Simulation summary

As measured, unstrained Ag3AuSe2 (I4132) has a band gap of 0.9 eV (powder, diffuse reflectance). Ag₃AuSe₂ (space group R3̄c) (at the lattice parameters of Na₃AuSe₂) was studied in ωB97X, where its calculated VBM–CBM gap equals 5.51 eV.

Within PBEsol+DMFT, Ti₃TaC (space group Pm3̄m) is found to have a largest persistent d-electron local moment in the paramagnet of 0.114 Bohr magnetons, a largest instantaneous d-shell moment m_inst of 1.573 Bohr magnetons and a quasiparticle mass renormalisation of 1.141.